Simulation summary

Mn4GaGe3 (R3) | MACE-MPA-0 (machine-learned potential) | volume: 14 Å³/atom
hexagonal FeAs (P6$_3$/mmc, hexagonal) | LDA (VWN) (remark: not the ground state) | near-Fermi-level density of states (DOS, window half-width ≈ 0.2 eV): 0.936 states/eV per atom | average v$_F$: 3.220 10⁵ m/s | degree of spin polarisation around E$_F$: -31.40 % | largest local magnetic moment (spin contribution): 0.785 μB; vs measured: FeAs (orthorhombic MnP-type, Pnma): ordered moment = 0.5 μB (powder, for Fe, 12 K, neutron diffraction)